According to DFT-r2SCAN, a neutral Cu interstitial in monoclinic BaCO3 (P21/m) (40-atom cell) has a theoretical width of the largest electronic gap close to EF of 1.771 eV and a theoretical energy gap between occupied and unoccupied states of 0.755 eV.
According to r2SCAN+rVV10, substitutional silicon on the aluminum site (site 2 of 2) in Ga3Al2P2As3 (#8) (substitution level 1/6) has a theoretical width of the largest electronic gap close to EF of 1.676 eV and a theoretical energy gap between occupied and unoccupied states of 0.000 eV.
As measured, undoped LaBr3 (P63/m) has a band gap of 5.9 eV. At the vdW-DF2 level, I substituting for Br in hexagonal LaBr3 (P63/m) (1 in 18) shows a theoretical width of the largest electronic gap close to EF of 2.640 eV and a theoretical energy gap between occupied and unoccupied states of 2.640 eV.
According to HSEsol, CsTiO6I (P312) has a theoretical width of the largest electronic gap close to EF of 3.668 eV and a theoretical energy gap between occupied and unoccupied states of 3.668 eV.